Calculated properties

In experiments on unstrained MgSiO3 (R-3), the highest zone-centre phonon is 802 cm⁻¹ (powder, 293 K, Raman spectroscopy).
Task: estimate the r2SCAN result for MgSiO3 post-perovskite in Cmcm (+2.25% shear strain between [010] and [100]) (remark: without LO-TO splitting).
Answer: highest-frequency Γ mode without LO–TO splitting 829 cm⁻¹

Task: estimate the PBEsol result for SrZn2F6 in C2/m.
Answer: theoretical bandgap energy 4.43 eV

Task: estimate the HSE06 result for ordered Hf2In0.5Ga0.5 in C2/m.
Answer: volume per atom 21.0 Å³/atom

Task: estimate the PET-OMAD-S+D3(BJ) (machine-learned potential) result for ordered In0.25Ga0.75Sb in Amm2.
Answer: volume per atom 28.9 Å³/atom

Task: estimate the DD-r2SCANH result for Al4GaP4As in Imm2.
Answer: theoretical bandgap energy 2.44 eV

Task: estimate the PBEsol result for niobium(II) sulfide (NbS) in P-6m2.
Answer: lowest zone-center optical phonon frequency (negative if imaginary) 363.5 cm⁻¹

Q: What does HSE06 give for α-SnS in Pnma?
A: The d_max from S to its first coordination shell is 2.645 angstrom.

Q: What does r2SCAN give for ordered InGa0.5Al0.5Sb0.5As2.5 in Cm (+1.5% axial strain in the [001] direction) (remark: without LO-TO splitting)?
A: The highest-frequency Γ mode without LO–TO splitting is 348 cm⁻¹.

Q: What does DD-RSH-CAM give for Cs3SO4H in P-43m?
A: The theoretical smallest direct gap is 6.038 eV.

Q: What does CHGNet 0.3.0 (machine-learned potential) give for VNiSb in F-43m (at 2.5 GPa)?
A: The volume per atom is 16.6 Å³/atom.

Task: estimate the PBEsol result for wolfram (W) in Pm-3n ((001) biaxial strain, ε = -0.75%).
Answer: lowest zone-center optical phonon frequency (negative if imaginary) 100.8 cm⁻¹

Task: estimate the PBEsol result for MgPbSi2Sb4 in I-4 (fixed MgCdSi2Sb4 cell).
Answer: mean nearest-neighbor separation 2.614 angstrom and average of the 4 shortest interatomic distances from the Pb site 2.971 angstrom

Task: estimate the r2SCAN result for Ti3In in I4/mmm (+2% axial strain in the [001] direction).
Answer: a-axis length 4.029 angstrom, unit-cell parameter c 8.946 angstrom, mass density 5.911 g/cm³, mean nearest-neighbor separation 2.849 angstrom, smallest first-neighbour distance of titanium 2.849 angstrom and d_max from Ti to its first coordination shell 3.010 angstrom

Task: estimate the rev-vdW-DF2 result for Mg3AgGa2Al3 in P-62m.
Answer: E_form -0.14 eV/atom

Task: estimate the TASK result for ZrSn2S2Se4 in P3m1.
Answer: electron effective mass 0.52 m₀

Task: estimate the PBEsol result for ScIn3Ga2N6 in P3m1.
Answer: volume per atom 13.9 Å³/atom

Q: What does PBEsol+D3(BJ) give for Na4Br3F in Pm-3m?
A: The E_form is -1.93 eV/atom.

Q: What does PBEsol give for NiRhCu8 in P2/m?
A: The E_form is 0.01 eV/atom.

Task: estimate the BEEF-vdW result for tungsten(IV) sulfide (WS2) in R-3m.
Answer: electronic DOS in a window of about ±0.4 eV centered on the Fermi energy 0.456 states/eV per atom and frequency of the highest optical mode at Γ in the computed cell 368.9 cm⁻¹

Task: estimate the PBEsol result for Ti3WN2 in Imm2.
Answer: incompressibility 211 GPa

Q: What does PBEsol give for MgZn5S4Se2 in P3m1?
A: The volume per atom is 20.7 Å³/atom.

Task: estimate the HSE03 result for Rh2Cu3 in R-3m.
Answer: C33 282.5 GPa, C44 61.53 GPa, Poisson's ratio (Hill) 0.301, aggregate compressional wave velocity VP 5.267 km s⁻¹, aggregate shear-wave velocity VS 2.808 km s⁻¹ and Debye temperature (elastic) 399.6 K

Task: estimate the r2SCAN result for Na2ScCl5 in P4/mmm.
Answer: lowest zone-center optical phonon frequency (negative if imaginary) -103.8 cm⁻¹, ε∞ (isotropic average) 2.539, polarization-averaged long-wavelength refractive index 1.593 and birefringence (ne − no) 0.024

Task: estimate the PBEsol result for V2Rh in Fd-3m (remark: without LO-TO splitting).
Answer: highest-frequency Γ mode without LO–TO splitting 489 cm⁻¹

Q: What does r2SCAN give for Ta2CoNi3 in R-3m?
A: The a-axis length is 4.720 angstrom, the unit-cell parameter c is 11.69 angstrom, the mass density is 13.18 g/cm³ and the mean nearest-neighbor separation is 2.499 angstrom.

Q: What does r2SCAN give for K2PtP2 in Cmcm?
A: The volume per atom is 26.4 Å³/atom.

Q: What does r2SCAN give for Ca2Ag3 in Immm (on the lattice of Ca2Pd3)?
A: The electronic DOS in a window of about ±0.2 eV centered on the Fermi energy is 0.517 states/eV per atom, the Drude ħω_p (rms average over x, y and z) is 4.812 eV and the ρ × λ (directional average) is 13.66 10⁻¹⁶ Ω m².

Task: estimate the PET-MAD-S 1.6 (machine-learned potential) result for TaNbCuAl3 in R3m (-2% uniaxial strain along [1-100]) (remark: without LO-TO splitting).
Answer: highest-frequency Γ mode without LO–TO splitting 563 cm⁻¹

Task: estimate the r2SCAN+rVV10 result for AgNiSb2 in P-3m1.
Answer: basal-plane ρλ 11.45 10⁻¹⁶ Ω m² and ρ0λ along c 21.76 10⁻¹⁶ Ω m²

Task: estimate the EV93 result for ordered Sr2AsCl0.5Br0.5 in P2/m ((100) biaxial strain, ε = -1%).
Answer: ε∞ (isotropic average) 5.143 and polarization-averaged long-wavelength refractive index 2.268

Task: estimate the PBEsol result for ordered Hg0.5Zn0.5Te in P-4m2 ((001) biaxial strain, ε = +3%) (remark: without LO-TO splitting).
Answer: highest-frequency Γ mode without LO–TO splitting 164 cm⁻¹

Q: What does HSE06 give for ordered InP0.4As0.2Sb0.4 in I-4m2?
A: The theoretical smallest direct gap is 0.380 eV and the directional harmonic mean hole mass ⟨1/mh*⟩⁻¹ is 0.078 m₀.